Formula & Symmetry & System & Theory & Remark & Result & expt. \\
\hline
hafnium disulfide & #205 & - & HSE06+D3 & - & volume 20.2 Å³ per atom & - \\
kyanite (Al2SiO5) & - & -3.6% (100) biaxial strain & rigid-ion Morse (force field) & - & volume 8.7 Å³ per atom & unstrained Al2SiO5 (P-1): volume = 9.13 Å³/atom (diffraction) \\
Ni4P2O9 & Pnma & - & PBEsol+SOC & - & density of states within about 0.4 eV of the Fermi level 0.474 states/eV per atom; largest spin moment on one atom 1.594 μB; largest orbital moment on one atom, in size 0.158 μB & - \\
gamma-In4Au9 & - & -1.5% (001) biaxial strain & DFT-PBEsol & - & theoretical band gap 0.00 eV & - \\
Mn2GeBr6 & #163 & - & DFT-r2SCAN & doubtful: it includes the strain energy of another functional's geometry & formation energy -1.13 eV per atom & - \\
Al2Co3Nb & #123 & - & DFT-PBEsol & without LO-TO splitting & highest zone-center phonon 385 cm⁻¹ & - \\
Ag2SrS2 & #15 & - & DFT-HSE06 & - & volume 23.5 Å³ per atom & - \\
NiW5 & #65 & - & DFT-HSE06 & - & formation energy 0.20 eV per atom & - \\
Ta2Mg2O7 & #12 & - & SG4 & - & electron effective mass 1.76 electron masses & - \\
strontium lanthanum gallate & #107 & - & DFT-r2SCAN & - & static dielectric constant 26.5 & SrLaGaO4 (I4/mmm): static permittivity = 22 \\
M'-type yttrium tantalate & - & [010]–[001] shear strain: +1.2% & DFT-HSE06 & - & electron effective mass 1.64 electron masses & - \\
NiRu4Nb3 & #139 & - & PET-OMat-S (machine-learned potential) & - & shear modulus (Hill average) 65.60 GPa; Young's modulus (Hill average) 179.1 GPa; elastic constant C11 357.5 GPa; elastic constant C12 133.0 GPa; elastic constant C13 176.4 GPa; elastic constant C33 308.5 GPa & - \\
lanthanum stannate pyrochlore & - & ε_[110] = -1.5%, uniaxial & DFT-PBEsol & - & theoretical band gap 2.85 eV & unstrained La2Sn2O7 (pyrochlore, Fd-3m): band gap = 4.3 eV \\
Ga2PAs & #166 & - & optB88-vdW & - & formation energy -0.24 eV per atom & - \\
AlInPAs & #156 & ε_[1-100] = +1.5%, uniaxial & DFT-HSE06 & - & lattice constant a 4.112 Å; lattice constant c 6.719 Å; density 4.224 g/cm³; mean distance to the nearest neighbour 2.480 Å; shortest distance from As to its first shell of neighbours 2.454 Å; longest distance from As to its first shell of neighbours 2.577 Å & - \\
Ga3Zr2 & #63 & - & DFT-PBEsol & - & formation energy -0.61 eV per atom & - \\